Computed values

According to DFT (LDA), rubidium lead sulfide (Rb$_{2}$Pb$_{2}$S$_{3}$) in C2/m has a compression modulus of 17 GPa. According to PET-MAD-S 1.6 (machine-learned potential), cesium sodium tungsten fluoride (Cs$_{2}$NaWF$_{6}$) in Fm-3m has a V/N of 16.9 Å³ per atom. At the r2SCAN-L level, francium hafnium fluoride (Fr$_{2}$HfF$_{6}$) in P-3m1 shows a V/N of 20.3 Å³ per atom. According to DFT-r2SCAN, Rb$_{2}$ZrCl$_{2}$Br$_{4}$ in C2/m (+2% strain applied along the [010] axis) (remark: without LO-TO splitting) has a top zone-centre optical mode of 307 cm^-1. At the LDA+SOC level, barium copper zinc germanide (Ba$_{2}$CuZnGe$_{2}$) in P-6m2 shows a N(E) within ~0.2 eV of E$_{F}$ of 0.515 states/eV per atom. According to r2SCAN+rVV10, Sc$_{4}$Ag$_{4}$Al$_{3}$Ga intermetallic in Imm2 has a formation energy from the elements of -0.42 eV atom⁻¹. At the DFT-PBEsol level, HfTiZrSn intermetallic in P4mm (remark: doubtful: the cell is unstable against strain in DFT) shows a c$_{11}$ of 95.72 GPa, a c$_{12}$ of 139.9 GPa, a c$_{13}$ of 89.32 GPa, a c$_{33}$ of 164.4 GPa and a c$_{44}$ of 67.30 GPa. At the MS0 level, LaK₂RbCl₆ in R3 shows a formation energy from the elements of -2.33 eV atom⁻¹. According to MACE-MPA-0 (machine-learned potential), BaNbNO$_{2}$ in P4mm has a formation energy from the elements of -2.28 eV atom⁻¹. At the BLYP level, Ir$_{2}$CdAl intermetallic in P4/mmm (using the Ir$_{2}$ZnAl cell parameters) shows a N(E) within ~0.2 eV of E$_{F}$ of 0.294 states/eV per atom. According to rSCAN, sodium disulfide in C2/m has a V/N of 20.9 Å³ per atom. When NaS (R-3m) is measured, the volume is 26.23 Å³/atom (diffraction). At the DFT-r2SCAN level, CdZn5S4Se2 in P3m1 (at 0.5 GPa) shows a V/N of 21.4 Å³ per atom.